compound	space group	system	theory	remark	result	expt.
Co₂FeNi₂	I4mm, no. 107	Pd_Co (next to 8 Co and 4 Fe), 1/18 substitution	r²SCAN	-	lattice parameter a 2.486 angstrom; unit-cell edge length c 17.74 angstrom; doped-site bond distance d_avg, averaged over the 12 nearest neighbours 2.549 angstrom; ΔV_atom/V_atom 1.034 %	-
(100) ordered PbSe₀.₇₅Te₀.₂₅ surface	Imm2, no. 44	9.3 Å thick layer	PBEsol	-	theoretical bandgap energy 0.47 eV	-
Co₃FeMnNi₂Pt	P2/m, no. 10	-	PET-OMat-S (machine-learned potential)	-	S-wave velocity of the polycrystalline material 2.774 km s⁻¹; Debye temperature ΘD from the average sound velocity 405.1 K	-
Mg4GaSn5	P4/mmm	(101) surface, 9.9 Å film	r²SCAN	doubtful	DOS near EF (about ±0.2 eV) 0.422 states/eV per atom	-
RhNi4Cu15	P4/mmm	-	MACE-MPA-0 (machine-learned potential)	-	bulk modulus B 142 GPa	-
ordered Hf₀.₅Ti₀.₅Ni	-	thin film exposing the (112̄0) face, ≈8-Å-thick layer with the outermost Ni substituted by Pd, indices in the ordered crystal's lattice basis	PBEsol	-	average nearest-neighbor distance 2.518 angstrom; thickness d from the bottommost to the topmost atom 6.411 angstrom; distance from a substituent to the closest unsubstituted atom of the slab 2.562 angstrom	-
BS$_{4}$SrY	P2$_{1}$/m	Zn at the B position, site fraction 1/4	r²SCAN	-	theoretical widest band gap in the vicinity of the Fermi level 1.911 eV; theoretical E_gap (HOMO-LUMO) 0.000 eV	-
(111) BRh₆Sc₂ surface	Fm3̄m, no. 225	13.7 Å thick layer	HSE06	doubtful: it includes the strain energy of another functional's geometry	surface energy 2.27 J/m^2	-
Co₂CuNi₃	P4/mmm, no. 123	-	PBEsol	-	volume per atom 10.5 A^3/atom	-
WMo2ReSe8	Pm	-	r2SCAN+D3(BJ)	-	average interlayer distance d 6.458 angstrom	-
InRh₂Zr₂	P4/mbm, no. 127	-	HSE12	-	DOS near EF (about ±0.4 eV) 0.456 states/eV per atom	-
Hf₂S₂Se₄V	Cm, no. 8	-	r2SCAN+D3(BJ)	-	DOS near EF (about ±0.2 eV) 0.360 states/eV per atom; spin polarization P close to the Fermi level 65.86 %; largest local spin magnetic moment μ_spin 1.418 μB	-
AlAsIn₂Sb₂	Pm, no. 6	neutral In_Al (next to 2 As and 2 Sb), 24-atom host supercell, chemical potentials taken from the elemental phases	vdW-DF2	doubtful: it includes the strain energy of another functional's geometry	E_form 0.94 eV	-
(101) Al₄Mo surface	I4/m, no. 87	12.4 Å thick layer	r2SCAN+SOC	-	work function Φ 4.28 eV	-
AgBa₂Zn₃	Fmmm, no. 69	Au_Ag, 1/4 substitution	r²SCAN	-	lattice parameter a 9.026 angstrom; lattice parameter b 9.331 angstrom; unit-cell edge length c 16.17 angstrom; doped-site bond distance d_avg, averaged over the 3 nearest neighbours 2.720 angstrom; ΔV_atom/V_atom -0.554 %	-
BeS₃Zn₂	Imm2, no. 44	-	r2SCAN+D3(BJ)-ATM	doubtful	me* 0.42 mₑ	-
Ag₃Co₂Cu₃	C2/m, no. 12	-	MACE-MPA-0 (machine-learned potential)	-	volume per atom 14.2 A^3/atom	-
ordered MgSi₀.₅Ge₀.₅O₃	Cm, no. 8	-	PBEsol	-	ρ 3.795 g/cm³; average nearest-neighbor distance 1.777 angstrom; lattice parameter a 12.91 angstrom; lattice parameter b 2.898 angstrom; unit-cell edge length c 5.868 angstrom; lattice parameter β (conventional cell) 102.1 deg	-
ordered RhAl₀.₁₂₅Ga₀.₈₇₅	R3, no. 146	-	PBEsol	-	volume per atom 13.8 A^3/atom	-
RhRuSnZn	F4̄3m, no. 216	Ga_Zn, 1/8 substitution	r²SCAN	-	lattice parameter a 6.198 angstrom; doped-site bond distance d_avg, averaged over the 8 nearest neighbours 2.653 angstrom; ΔV_atom/V_atom 0.112 %	-
Hf9Se2S16	C2/m	middle pair	HSE06+D3	-	d_min(Se–Se) 5.069 angstrom	-
Cr₄FeMgO₈	Imm2, no. 44	neutral Hᵢ, periodic cell with 28 atoms	r²SCAN	-	DOS near EF (about ±0.4 eV) 0.113 states/eV per atom; spin polarization P close to the Fermi level -89.57 %; total spin magnetic moment of the cell 7 μB; largest local spin magnetic moment μ_spin 3.338 μB	-
MoS₂Se₂Ti	P3m1, no. 156	P_S (next to 3 Ti), 1/8 substitution	LDA	-	substitution energy E_sub 2.27 eV	-
(010) NiO₆V₂ surface	Amm2, no. 38	8.0 Å thick layer	PBEsol+U	-	largest local spin magnetic moment μ_spin 1.708 μB	-
Al₂InZr	I4̄m2, no. 119	neutral In_Zr, 36-atom host supercell, chemical potentials taken from the elemental phases	PBEsol	-	E_form 3.09 eV	-
BaLaNO	R3m	(11-20) surface, 11.3 Å film	vdW-DF	doubtful: it includes the strain energy of another functional's geometry	surface energy 1.04 J/m^2	-
GaMgS₄Y	Imma, no. 74	neutral Mg_Ga, periodic cell with 28 atoms	vdW-DF2	-	reflectance at 589 nm 19.20 %; index of refraction n for 589 nm light 2.557; 589 nm extinction coefficient 0.078; index of refraction n for 193 nm light 2.515; 193 nm extinction coefficient 1.648	-
(112̄0) AgAl₄Ge₂Y surface	R3̄m, no. 166	10.5 Å thick layer	LDA	-	DOS near EF (about ±0.2 eV) 0.385 states/eV per atom	-
RuAl2	Fddd	Mn substituting for Ru, 6.25% Mn	HSE06	doubtful: a missing or small moment may come from starting with too little spin, or none	theoretical widest band gap in the vicinity of the Fermi level 0.598 eV; theoretical E_gap (HOMO-LUMO) 0.000 eV	undoped RuAl2 (Fddd): band gap = 0.3 eV (polycrystal, 95% dense, Arrhenius fit of resistivity above 500 K)
PtSe₆SnV	Cm, no. 8	two-dimensional structure, 2-layer stack	LDA	-	net spin moment 0.12 μ_B/atom	-
Nb₂W	-	thin film exposing the (001) face, thickness ~10 Å, Mo replacing the outermost Nb atoms	vdW-DF	-	DOS near EF (about ±0.2 eV) 1.489 states/eV per atom	-
LaRu₃Ta₂	P4/mmm, no. 123	neutral V_La, periodic cell with 24 atoms	r²SCAN	-	mean radial shift ⟨Δr⟩ of the defect's first neighbours (negative if inward) 0.005 angstrom; maximum host-atom displacement Δr_max 0.036 angstrom	-